r²SCAN+rVV10 predicts that tetragonal TlF (P4/nmm) has an ε(0) of 26.1.

r2SCAN gives HoCu3Br6 (R3) an ε(0) of 6.6.

r2SCAN predicts that MgBe2N2 (P-3m1) has an ε(0) of 11.6.

r²SCAN+rVV10 gives tetragonal BaNaP (P4/nmm) an ε(0) of 21.0.

r2SCAN predicts that KLiCdS2 (I-4m2) has an ε(0) of 12.4.

r2SCAN predicts that monoclinic URbO3Cl (P2_1/m) has an ε(0) of 10.1.

r²SCAN+rVV10 gives monoclinic Be2K3F7 (P2_1/c) an ε(0) of 4.5.

r2SCAN gives β-VLi3O4 an ε(0) of 6.5. When it is measured, the static permittivity is 6.65 (powder, microwave dielectric measurement).

r2SCAN gives orthorhombic AlNaCs2Sb2 (Ibam) an ε(0) of 10.7.

r2SCAN gives orthorhombic LiCN (Pnma) an ε(0) of 3.2.

r2SCAN gives alpha-LiNH2 (I-4) an ε(0) of 6.2.

r²SCAN+rVV10 predicts that monoclinic BiBF6 (Cm) has an ε(0) of 12.3.

r2SCAN predicts that monoclinic HfCaRb2O4 (P2/c) has an ε(0) of 13.8.

HSE06 predicts that cubic ZnLiSb (F-43m) has an ε(0) of 17.9.

HSE06 gives Ca2BN2(N3) (C2/m) an ε(0) of 7.5.

r²SCAN+rVV10 gives calcite-type ScBO3 an ε(0) of 12.9.